Simulation summary

Bi2I4O13 in P212121, using the r²SCAN-relaxed structure; G0W0 from r2SCAN; calculated E_gap: 5.01 eV
Ba3Gd2P4S16 in Pbcn; PBE0; calculated E_gap: 4.20 eV
chalcopyrite CdGeP2 in I-42d, on the r2SCAN structure; HISS; calculated E_gap: 2.09 eV; vs measured: band gap = 1.8 eV
Cs2ZnGe3S8 in P21/c, r2SCAN+rVV10 optimized structure; G0W0 from r2SCAN (remark: it relaxed far from the starting structure); calculated E_gap: 3.92 eV; vs measured: Cs2ZnGe3S8 (phase not stated): band gap = 3.32 eV